- zinc-blende aluminium phosphide: AM05 (remark: without LO-TO splitting) top zone-centre optical mode 433 cm-1; vs experiment: zone-centre TO phonon = 439 cm⁻¹ (sphalerite, 298 K)
- KAg2SbS4 (space group I-42m): DFT-r2SCAN E_f -0.49 eV atom⁻¹
- tetragonal BiOI (space group P4/nmm): BEEF-vdW E_f -0.97 eV atom⁻¹
- CsPbI2Br (space group Pnma): revPBE+D3 E_f -1.11 eV atom⁻¹
- tetragonal titanium dodecaberyllide: DFT-PBE E_f -0.14 eV atom⁻¹
- cesium yttrium zinc selenide CsYZnSe3 (space group Cmcm): RPBE cell volume per atom 33.3 Å3/atom; vs experiment: volume = 29.82 Å³/atom (153 K, diffraction)
- KI (space group Fm-3m): BLYP lattice parameter a 7.331 angstrom; vs experiment: a = 7.07 Å (298 K)
- tetragonal cerium dicarbide (space group I4/mmm): BEEF-vdW lattice parameter a 3.838 angstrom, lattice parameter c 6.434 angstrom; vs experiment: a = 3.88, c = 6.46 Å (CaC2 type)
- thortveitite-type manganous pyrophosphate: PBE+D3 (remark: D3 may have made this false) cell volume per atom 11.5 Å3/atom; vs experiment: volume = 11.45 Å³/atom (diffraction)
- strontium indium arsenide SrIn2As2 (space group P6_3/mmc): PBE+D3 stiffness matrix element C33 87.2 GPa, stiffness matrix element C44 27.3 GPa, stiffness matrix element C66 31.5 GPa
- jacobsite (Mn ferrite), after r2SCAN+U structural relaxation: LC-ωPBE calculated min. direct gap 6.54 eV
- In (space group I4/mmm): PBE+D3 cell volume per atom 26.0 Å3/atom; vs experiment: volume = 25.49 Å³/atom (diffraction)